Calculated properties

Compound & Space group & System & Theory & Remark & Result & measured \\
\hline
AgAu5 & P4/mmm, #123 & neutral gold vacancy (VAu) (site 2 of 3), 24-atom cell & DFT (LDA) & - & mean density of states in a window of roughly ±0.4 eV centred on EF 0.310 states/eV per atom & - \\
Au5CuBi & P4/mmm & Zn substituting for Cu, 1 in 4 & PET-OMat-S (machine-learned potential) & - & substitution energy E_sub -0.47 eV & - \\
In2ScS4 & Imma, #74 & neutral sulfur vacancy (VS) (next to 2 In and 2 Sc), 28-atom cell, from the pure elements & rMS-RPBEl & doubtful: it includes the strain energy of another functional's geometry & energy of formation 1.30 eV & - \\
inverse Heusler Mn2CoGe & F-43m & Zn substituting for Co, 25% Zn & DFT (PBEsol) & doubtful & mean density of states in a window of roughly ±0.4 eV centred on EF 0.867 states/eV per atom; spin polarisation near the Fermi level 41.70 %; total spin magnetic moment of the cell 11.68 μ_B; highest spin magnetic moment among all atomic sites 2.677 μ_B & - \\
WRb2ClBr5 & I4mm, #107 & - & DFT (r2SCAN) & - & mean density of states in a window of roughly ±0.4 eV centred on EF 0.821 states/eV per atom & - \\
ordered W0.5Mo0.5 & P4/nmm, #129 & neutral hydrogen interstitial defect (H(i)), 32-atom cell & hybrid DFT (HSE06) & - & mean density of states in a window of roughly ±0.4 eV centred on EF 0.413 states/eV per atom & - \\
HgPH3 & P21/m & sheet, 3 layers & DFT (LDA) & - & theoretical bandgap 1.75 eV & - \\
RhCs2F4Cl2(100) slab & I4/mmm, #139 & 3.5 Å film & hybrid DFT (HSE06) & - & EA 5.05 eV & - \\
ordered HfSnS2.5Se1.5 & P3m1, #156 & neutral native hafnium interstitial (Hf(i)), 48-atom cell & rVV10 & doubtful & total spin magnetic moment of the cell 0.409 μ_B; highest spin magnetic moment among all atomic sites 0.032 μ_B & - \\
Ca3PClI2 & P4/mmm, #123 & - & PBEsol+D3(BJ) & - & cell volume per atom 29.3 Å³/atom & - \\
Pd16AgAu & C2/m & - & PET-MAD-S 1.6 (machine-learned potential) & - & cell volume per atom 15.2 Å³/atom & - \\
PdTiSi & P-62m, #189 & tantalum atom occupying a titanium lattice site (TaTi), 1 in 9 & AM05 & - & mean density of states in a window of roughly ±0.4 eV centred on EF 0.604 states/eV per atom & - \\
Cu2AsSe2S & Cmc21 & (010) surface, 11.0 Å film & hybrid DFT (HSE06) & - & theoretical bandgap 0.00 eV & - \\
SnPt2Ca2 & C2/m, #12 & indium atom occupying a tin lattice site (InSn), 1 in 6 & r2SCAN+D3(BJ) & - & substitution energy E_sub 0.24 eV & - \\
Cu2CdSiS4 & I-42m & (100) surface, 5.4 Å film & hybrid DFT (HSE06) & - & theoretical bandgap 1.97 eV & bulk Cu2CdSiS4 (Pmn21): optical gap = 2.52 eV (at an unstated temperature, by diffuse reflectance spectroscopy) \\
T′-lanthanum cuprate & I4/mmm, #139 & - & N12 & - & mean density of states in a window of roughly ±0.4 eV centred on EF 0.276 states/eV per atom & - \\
PdPtOCl2 & C2/c & - & DFT (r2SCAN) & - & E_form -0.53 eV atom⁻¹ & - \\
Al2InTlRh8Sc4 & I4/mmm, #139 & - & BEEF-vdW & - & E_form -0.89 eV atom⁻¹ & - \\
ordered Hf0.6Zr0.2Ti0.2Se2 & Cm, #8 & 2D slab, 2 layers & HSE06+D3 & - & theoretical bandgap 0.89 eV & - \\
copper metavanadate (CuV2O6) & P-1, #2 & - & DFT (r2SCAN) & doubtful: it includes the strain energy of another functional's geometry & E_form -2.08 eV atom⁻¹ & - \\
TiSi3TaC5 & P3m1 & neutral Li interstitial, 40-atom cell & DFT (r2SCAN) & - & mean density of states in a window of roughly ±0.4 eV centred on EF 0.182 states/eV per atom & - \\
Ra2PdO3 & Immm & (001) surface, 13.5 Å film & hybrid DFT (HSE06) & - & surface energy γ 0.35 J m-2 & - \\
Ti3As & I-4, #82 & vanadium atom occupying a titanium lattice site (next to 2 As and 10 Ti), 1 in 24 & hybrid DFT (HSE06) & doubtful: it includes the strain energy of another functional's geometry & substitution energy E_sub 0.47 eV & - \\
BeMg5S3Te3 & Cm, #8 & - & PET-OMat-S+D3(BJ) (machine-learned potential) & - & cell volume per atom 25.0 Å³/atom & - \\
AuLaSi & P-6m2, #187 & potassium atom occupying a lanthanum lattice site (KLa), 1 in 8 & DFT (PBEsol) & - & mean density of states in a window of roughly ±0.4 eV centred on EF 0.653 states/eV per atom & - \\
BS2 & P21/c & Zn substituting for B (site 2 of 2), 1 in 8 & r2SCAN+D3(BJ) & - & doped-site bond distance d_avg, averaged over the 3 nearest neighbours 2.221 Å; relative change in mean atomic volume 3.033 % & - \\
Ge9C(11-20) slab & R3m, #160 & 3.9 Å film & DFT (PBEsol) & - & surface energy γ 0.66 J m-2 & - \\
Zn4PdPt3Ca2 & C222, #21 & silver atom occupying a zinc lattice site (AgZn) (site 2 of 3), 1 in 12 & DFT (r2SCAN) & - & mean density of states in a window of roughly ±0.4 eV centred on EF 0.268 states/eV per atom & - \\
AuAgCo4Zr6 & I4/mmm, #139 & - & DFT (PBEsol) & doubtful: the cells may be in different spin or electronic states, so their differences needn't come from the stated change & mean density of states in a window of roughly ±0.4 eV centred on EF 1.107 states/eV per atom & - \\
InAl2As3 & Pmn21 & - & PET-OMat-S (machine-learned potential) & - & bulk modulus 60 GPa & - \\
InPd2Ce2(100) slab & P4/mbm, #127 & 3.8 Å film & PBEsol+SOC & doubtful & magnetic moment per atom 0.47 Bohr magnetons per atom & - \\
Ba2PoMnO6 & Fm-3m & (110) surface, 11.6 Å film & r2SCAN+rVV10 & not the ground state & highest spin magnetic moment among all atomic sites 2.644 μ_B & - \\